First-principles data

Q: What does rVV10 give for 1T-niobium(IV) telluride (space group P-3m1) (-1.5% axial strain in the [1-100] direction)?
A: The lowest optical phonon at the zone centre (negative if imaginary) is 103.4 cm⁻¹.

Q: What does r2SCAN meta-GGA give for calcium wolframate (space group P2/c)?
A: The density is 6.197 g/cm³, the mean distance to the nearest neighbour is 1.919 Å, the lattice constant a is 5.183 Å, the lattice constant b is 5.739 Å, the lattice constant c is 5.202 Å and the β of the conventional cell is 94.23 °.
When CaWO4 (scheelite, I41/a) is measured, the density is 6.06 g/cm³ (298 K).

Task: estimate the GGA-PBEsol result for Be1 Ta1 (space group Cmcm) (fixed BeZr cell).
Answer: electron-phonon coupling constant λ 1.147 and electrons' mean free path at 300 K 1.685 nm

Q: What does HSE06 hybrid DFT give for Fr2SbIBr4 (space group I4mm) (remark: without LO-TO splitting)?
A: The highest zone-center phonon is 201 cm⁻¹.

Task: estimate the r2SCAN meta-GGA result for H6 Mn1 Na3 (space group R-3) (ε$_{biax}$ = -3.6% in the (11-20) plane, all other strains zero).
Answer: lowest optical phonon at the zone centre (negative if imaginary) 82.97 cm⁻¹

Q: What does DFT-LDA give for Ge2 Pb3 S3 Se2 (space group R3m) (remark: doubtful: the cells may differ in a second way, such as a distortion that only some of them made, so their differences needn't come from the stated change)?
A: The calculated band gap is 0.45 eV.

Task: estimate the HSE06 hybrid DFT result for copper(I) tetracyanoborate (space group P-43m).
Answer: lattice constant a 5.439 Å, density 1.842 g/cm³ and mean distance to the nearest neighbour 1.277 Å
Measurements on it find a = 5.431 Å (X-ray diffraction) and a density of 1.849 g/cm³ (from X-ray cell).

Task: estimate the PET-MAD-S 1.6+D3(BJ) (machine-learned potential) result for Al2 Cu1 Na1 Se4 (space group I-4).
Answer: bulk modulus 54 GPa